DFT results

Within AM05, Ag1 Al1 Cu1 Pt1 (Pmmm) is found to have a V/N of 14.1 Å³/atom.
B1 rubidium iodide was studied in PBE+D3(BJ), where its V/N equals 49.8 Å³/atom. In the lab, it shows a volume of 49.47 Å³/atom (diffraction).
MgBi2TiO6 (R-3) was studied in PBEsol, where its V/N equals 12.2 Å³/atom.
Within PET-OMAD-S (machine-learned potential), Cu2ZnPbS4 (I-4) is found to have a V/N of 20.1 Å³/atom.
Mg1 O2 Zn1 (P4/mmm) (-2.4% uniaxial deformation along [110]) was studied in PBE, where its V/N equals 9.8 Å³/atom.
sodium niobium oxide (R3m) (+2.4% equibiaxial strain in (0001)) was studied in r2SCAN, where its V/N equals 12.8 Å³/atom. Experiment gives unstrained NaNbO3 (Pbcm) a volume of 11.88 Å³/atom (diffraction).
boron nitride (P-6m2) (+3% equibiaxial strain in (0001)) was studied in GFN1-xTB (tight binding), where its V/N equals 9.7 Å³/atom. Experiment gives unstrained BN (F-43m) a volume of 5.91 Å³/atom (diffraction).
Ru2Ni2GeSi (P-6m2) was studied in PBE, where its V/N equals 12.6 Å³/atom.